DFT results

Compound	Space group	System	Functional	Remark	Result	measured
Al2Cu	P-3m1	-	revTPSS	-	calculated band gap Eg 0.00 eV	Al2Cu (Al2Cu type, I4/mcm): band gap 0 eV (a metal, no gap)
PbBi2Te4	I-4m2	-	GFN1-xTB (tight binding)	-	cell volume per atom 32.3 A^3/atom	-
ordered GaTe0.5Se0.5	P3m1	P3m1 order with 33% unlike pairs	PET-OMat-S (machine-learned potential)	doubtful: it includes the strain energy of another functional's geometry	ΔHf -0.44 eV atom⁻¹	-
ordered ZnS0.6Te0.4	R3m	-	Stillinger-Weber (force field)	-	bulk elastic modulus 102 GPa	-
FeCoPt2	Fm-3m	-	DFT (r2SCAN)	not the ground state	magnetic moment 1.53 μ_B/atom	-
Hf3Ge3N8	R-3m	-	DFT (r2SCAN)	-	cell volume per atom 11.7 A^3/atom	-
ordered W0.25Mo0.75S2	Pmm2	+1.5% biaxial strain in the (010) plane	r2SCAN+D3(BJ)	-	cell volume per atom 18.3 A^3/atom	-
Si3H	-	sheet	hybrid DFT (HSE06)	-	CBM depth below vacuum 3.52 eV	-
CuPt-ordered GaAs0.5Sb0.5	-	-	DFT (LDA)	-	ΔHf -0.20 eV atom⁻¹	-
Rh3Cu4Al5	Cmm2	-	PET-OMat-S (machine-learned potential)	-	cell volume per atom 14.0 A^3/atom	-
Li2Be2SiS	P4mm	-	DFT-PBE	without LO-TO splitting	highest-frequency Γ mode without LO–TO splitting 570 cm-1	-
MnFeNi2	Pmmm	+1.2% shear strain between [010] and [001]	MEAM (force field)	not the ground state	total energy per atom referenced to zero strain 0.407 meV atom⁻¹; τ_shear 0.937 GPa	-
TaRu3	Pm-3m	+1.5% uniaxial strain along [110]	DFT (r2SCAN)	-	average DOS within approximately ±0.2 eV of the Fermi level 1.071 states/eV per atom; Fermi-surface average of vF 4.970 10⁵ m/s	-
tritin tetranitride	P31c	-	PET-OMAD-S (machine-learned potential)	-	c44 46.01 GPa	-
corundum-type dirhodium trioxide	-	+2% biaxial strain in the (0001) plane	PET-OMat-S (machine-learned potential)	without LO-TO splitting	highest-frequency Γ mode without LO–TO splitting 574 cm-1	-
monoclinic HfO2	P21/c	-	DFT (r2SCAN)	-	calculated minimum direct energy gap 4.625 eV	smallest direct gap 5.61 eV (monoclinic, powder, 300 K, diffuse reflectance)
MgGaAlSe4	I-4	-	r2SCAN+D4	-	calculated minimum direct energy gap 2.968 eV	-
NiAs-type titanium(II) telluride	P63/mmc	-	AM05	doubtful	Fermi-surface average of vF 2.063 10⁵ m/s	-
VZr	Pm-3m	-	DFT-PBE	-	magnetic moment 0.00 μ_B/atom	-
BaSb2Co2O7	C2	-	PBE+U	-	magnetic moment 0.00 μ_B/atom	-
β-carborundum	-	at 12 GPa	DFT-PBE	doubtful: it includes the strain energy of another functional's geometry	enthalpy relative to the P63mc phase (form 1) 0.880 meV atom⁻¹	-
ordered In0.5Ga0.5Se	I222	-0.75% biaxial strain in the (001) plane	PET-OMAD-S (machine-learned potential)	-	total energy per atom referenced to zero strain 0.601 meV atom⁻¹; mean in-plane stress σ∥ (positive = tensile) -0.532 GPa	-
BaPbFeBiO6	F-43m	no spin	DFT (r2SCAN)	doubtful: it includes the strain energy of another functional's geometry	energy relative to the ferromagnetically initialized state 1967 meV per Fe atom	-
2H-WSe2	P63/mmc	+0.8% uniaxial strain along [1-100]	PBE+D3(BJ)	-	lowest zone-center optical phonon frequency (negative if imaginary) 26.42 cm-1	-